{"formula": "InGaAlBSb4", "sg": "I-4", "xc": "PET-OMAD-S (machine-learned potential)", "remark": "without LO-TO splitting", "highest-frequency Γ mode without LO–TO splitting [cm-1]": 492}
{"formula": "hexagonal PdTe", "case": "under biaxial strain of +1% in the (0001) plane", "xc": "r²SCAN", "remark": "without LO-TO splitting", "highest-frequency Γ mode without LO–TO splitting [cm-1]": 174}
{"formula": "Pd3AgCu2", "sg": "P-3m1", "case": "+1.2% shear strain between [11-20] and [0001]", "xc": "PET-OMat-S (machine-learned potential)", "remark": "without LO-TO splitting", "highest-frequency Γ mode without LO–TO splitting [cm-1]": 234}
{"formula": "Al3B2Sb5", "sg": "Imm2", "xc": "r²SCAN", "remark": "without LO-TO splitting", "highest-frequency Γ mode without LO–TO splitting [cm-1]": 529}
{"formula": "Mg4As2O", "sg": "I4/mmm", "xc": "MACE-MPA-0 (machine-learned potential)", "remark": "without LO-TO splitting", "highest-frequency Γ mode without LO–TO splitting [cm-1]": 436}
{"formula": "B2AsN", "sg": "P-4m2", "xc": "MACE-MPA-0 (machine-learned potential)", "remark": "doubtful: it relaxed to a cell whose proportions differ from the given one's by over 8%; without LO-TO splitting", "highest-frequency Γ mode without LO–TO splitting [cm-1]": 773}
{"formula": "NiAs-type AlAs", "sg": "P63/mmc", "xc": "GFN1-xTB (tight binding)", "remark": "doubtful: it relaxed to a cell whose proportions differ from the given one's by over 8%; without LO-TO splitting", "highest-frequency Γ mode without LO–TO splitting [cm-1]": 282, "observed": "AlAs (zinc blende, F-43m): highest zone-centre phonon = 363 cm⁻¹ (Raman)"}
{"formula": "Cd2NiCo", "sg": "P4/mmm", "xc": "PET-OMat-S (machine-learned potential)", "remark": "without LO-TO splitting", "highest-frequency Γ mode without LO–TO splitting [cm-1]": 210}
{"formula": "LaSr2AgSe4", "sg": "P2/m", "xc": "PET-OMat-S (machine-learned potential)", "remark": "without LO-TO splitting", "highest-frequency Γ mode without LO–TO splitting [cm-1]": 168}
{"formula": "Ca2LiPSe", "sg": "P4/mmm", "xc": "GGA-PBEsol", "remark": "without LO-TO splitting", "highest-frequency Γ mode without LO–TO splitting [cm-1]": 718}
{"formula": "HfY2N", "sg": "Immm", "case": "fixed Sc2HfN cell", "xc": "GGA-PBEsol", "remark": "without LO-TO splitting", "highest-frequency Γ mode without LO–TO splitting [cm-1]": 567}
{"formula": "NbRb3Se4", "sg": "I-43m", "xc": "PET-OMat-S (machine-learned potential)", "remark": "without LO-TO splitting", "highest-frequency Γ mode without LO–TO splitting [cm-1]": 298}